Computed values

DFT-PBEsol predicts that ZrHfGe2O8 (space group C2/m, #12) has a bulk modulus B of 147 GPa.
DFT-PBEsol gives Ca2BaF6 (space group P-3m1, #164) (+0.8% equibiaxial strain in (0001)) an average volume per atom of 15.6 A^3/atom.
PBE+D3(BJ) gives tin diselenide (space group Ibam, #72) ([100] axis strained uniaxially by +1.5%) an average volume per atom of 31.6 A^3/atom. In the lab, unstrained SnSe2 (P-3m1) shows a volume of 25.73 Å³/atom (diffraction).
PET-MAD-S 1.6 (machine-learned potential) gives PZT 50/50 (space group I4mm, #107) (-0.8% equibiaxial strain in (001)) an average volume per atom of 13.5 A^3/atom.
TPSS predicts that TlScS2 (space group P6_3/mmc, #194) (+2.4% equibiaxial strain in (10-10)) has a CBM effective mass of 1.27 m₀.
SevenNet-l3i5 (machine-learned potential) gives FeNi (space group R-3m, #166) a heat of formation of -0.04 eV/atom.
rVV10 predicts that a sheet of WMoSeTe3 (remark: doubtful) has an ionisation energy of 4.85 eV.
DFT-PBEsol predicts that AlTa (space group P-6m2, #187) has a density of states within about 0.2 eV of the Fermi energy of 0.509 states/eV per atom and an average band velocity magnitude at EF of 5.698 10⁵ m/s.